Simulation summary

KMg4PAs2 (P4/mmm), 2 GPa / PET-OMAD-S (machine-learned potential) / cell volume per atom 22.6 Å³/atom
L12 UIr3 / TM / cell volume per atom 16.0 Å³/atom [measured: volume = 16.28 Å³/atom (diffraction)]
Zr3NiO (Cmcm), -1% uniaxial strain along [100] / PET-MAD-S 1.6 (machine-learned potential) / cell volume per atom 16.1 Å³/atom
stannous sulfide (P2_1/m) / DFT (LDA) / cell volume per atom 22.3 Å³/atom [measured: SnS (Pnma): volume = 24.31 Å³/atom (diffraction)]
Cu2ZnGeTe3Se (Cm), Cm order with 50% unlike pairs / SevenNet-l3i5 (machine-learned potential) / cell volume per atom 26.5 Å³/atom
AgCa2GaS4 (Pmn2_1) / DFT-r2SCAN / cell volume per atom 25.9 Å³/atom
Nb2WVSe8 (Cmmm) / DFT-r2SCAN / cell volume per atom 22.7 Å³/atom
PbSiGe2 (Pmm2), biaxially strained by -0.75% in the (001) plane / DFT-r2SCAN / cell volume per atom 25.9 Å³/atom